r2SCAN-L gives hexagonal niobium disilicide an atomic volume of 14.6 Å³/atom. In experiments on it, the volume is 14.60 Å³/atom (diffraction).
LAK predicts that Cs2AgF4 [Cmce] has a spin magnetic moment of Ag of 0.57 Bohr magnetons.
r2SCAN+D4 gives inverse Heusler Fe2CoGa an atomic volume of 11.6 Å³/atom. In the lab, Fe2CoGa (Fm-3m) shows a volume of 11.99 Å³/atom (diffraction).
r²SCAN gives samarium aluminate (SmAlO3) [Pnma] a formation enthalpy of -3.61 eV atom⁻¹. When SmAlO3 (Pnma) is measured, the formation enthalpy is -1790 kJ/mol (perovskite, 298 K).
r2SCAN0 gives MnGeAs2 [I-42d] (remark: in its own antiferromagnetic order) a net spin moment of 0.00 μB/atom.
HSE06+D3 gives KInS2 [C2/c] a formation enthalpy of -1.13 eV atom⁻¹.
optB88-vdW gives La5Ge3 [P63/mcm] a net spin moment of 0.00 μB/atom.
PBE+D3 predicts that Ni3(BO3)2 [Pnnm] (remark: D3 may have made this false) has a unit-cell parameter a of 4.458 Å, a b-axis lattice constant of 5.427 Å and a cell parameter along the c axis of 8.294 Å. As measured, it has a = 4.459, b = 5.396, c = 8.297 Å (diffraction, on the paper's own axes).
HSEsol predicts that LiBa4Ga5Se12 [P-421c] has a calculated minimum direct band gap of 2.90 eV.
HSEsol gives α-CdSO4 [Pmn21] a calculated band gap of 5.36 eV.
r2SCAN, with HSE06's ε∞ predicts that calcite-type iron carbonate has a static k value of 7.9. Measurements on FeCO3 (R-3c) find a static permittivity of 6.78 (siderite, natural mineral).
BEEF-vdW gives rhombohedral antimony [R-3m] a longitudinal sound velocity of 2.77 km s⁻¹, a transverse sound velocity of 1.64 km s⁻¹ and a Debye temp. of 154 K. Measurements on it find a longitudinal speed of sound of 3140 m/s (α-As type), a transverse speed of sound of 1800 m/s, or 1.8 km/s (295 K) and a Debye temperature of 200 K (calorimetric, heat capacity Debye fit).
AM05 gives rock-salt LaP [Fm-3m] a formation enthalpy of -1.54 eV atom⁻¹. As measured, it has a formation enthalpy of -1.57 eV/atom (NaCl type).
B3LYP gives calciotantite (CaTa4O11) a static k value of 41.9. Experiment gives CaTa4O11 (P6322) a static permittivity of 30 (in the basal plane, LCR meter).
r²SCAN predicts that skutterudite CeRu4Sb12 (remark: in its own antiferromagnetic order) has a net spin moment of 0.00 μB/atom.
HSE gives Li2SO4·H2O [P21] a calculated band gap of 7.58 eV.
B3LYP predicts that silver iodate (AgIO3) [Pca21] (on the r2SCAN+rVV10 structure) has a calculated minimum direct band gap of 4.21 eV. In the lab, it shows a band gap of 3.4 eV (approximate value).
BLYP predicts that spessartine garnet Mn3Al2Si3O12 has a unit-cell parameter a of 11.825 Å. Measurements on it find a = 11.62 Å (291.9 K, X-ray powder diffraction at 18.7 °C).
HSE06+D3 predicts that zinc-blende CuCl [F-43m] (remark: without LO-TO splitting) has a highest phonon wavenumber at q = 0 (without LO–TO splitting) of 174 1/cm. Measurements on it find a highest zone-centre phonon of 166 cm⁻¹ (4.2 K, inelastic neutron scattering).
vdW-DF2 predicts that orthorhombic arsenic(V) oxide has an atomic volume of 13.5 Å³/atom. When As2O5 (P212121) is measured, the volume is 12.07 Å³/atom (diffraction).
revPBE predicts that spinel zinc manganite (remark: the highest polar mode's) has a long-wavelength transverse optical (TO) phonon frequency of 566 1/cm.
revPBE gives perovskite calcium stannate a G_iso of 74.8 GPa, an isotropic Young's modulus of 189 GPa, a polycrystalline Poisson's ratio ν of 0.265, a C11 of 251 GPa, a C12 of 81.0 GPa and a C13 of 91.9 GPa. In the lab, CaSnO3 (Pnma) shows a shear modulus of 88 GPa (powder, ultrasonic interferometry).
revPBE predicts that B1 zirconium nitride has a G_iso of 144 GPa, an isotropic Young's modulus of 360 GPa, a polycrystalline Poisson's ratio ν of 0.252, a C11 of 507 GPa, a C12 of 109 GPa and a C13 of 109 GPa. Measurements on it find a shear modulus of 159 GPa (NaCl type), a Young's modulus of 510 GPa (fcc), a Poisson's ratio of 0.25, a C11 of 471 GPa (295 K, neutron scattering) and a C12 of 88 GPa (rock salt).
vdW-DF3-opt2 predicts that rock salt barium oxide has a formation enthalpy of -2.76 eV atom⁻¹. As measured, BaO (Fm-3m) has a formation enthalpy of -554 kJ/mol, or -2.87 eV/atom (298 K).
GGA-PBEsol gives PbF2 [Fm-3m] a C33 of 112 GPa, a C44 of 22.2 GPa and a C66 of 22.2 GPa. In experiments on it, the C44 is 20.84 GPa (single crystal, single-crystal elastic measurement).
HSEsol predicts that nickel(II) oxide (NiO) [Fm-3m] (remark: without LO-TO splitting) has a highest phonon wavenumber at q = 0 (without LO–TO splitting) of 404 1/cm. As measured, it has a highest zone-centre phonon of 399 cm⁻¹ (at room temperature, by infrared reflectivity, on a single crystal).
r2SCANh gives CsCeCdSe3 [Cmcm] (remark: in its own antiferromagnetic order) a net spin moment of 0.00 μB/atom.
revPBE+D3 gives TlTaS3 [Pnma] a unit-cell parameter a of 8.988 Å, a b-axis lattice constant of 3.469 Å and a cell parameter along the c axis of 14.197 Å. As measured, it has a = 9.228, b = 3.503, c = 14.209 Å (diffraction, on the paper's own axes).
B3LYP gives C [Fd-3m] a highest vibrational frequency at Γ including longitudinal-transverse optical splitting of 1339 1/cm. In the lab, C (Fd-3m) shows a zone-centre LO phonon of 1330 cm⁻¹ (diamond).
SCAN predicts that AuIn2 [Fm-3m] has a bulk modulus B0 of 84 GPa.
MS2 predicts that gamma-copper iodide [F-43m] has a formation enthalpy of -0.03 eV atom⁻¹. As measured, it has a formation enthalpy of -67.8 kJ/mol (marshite, 298 K).
r²SCAN gives cubic rubidium hexaiodotellurate an atomic volume of 45.4 Å³/atom.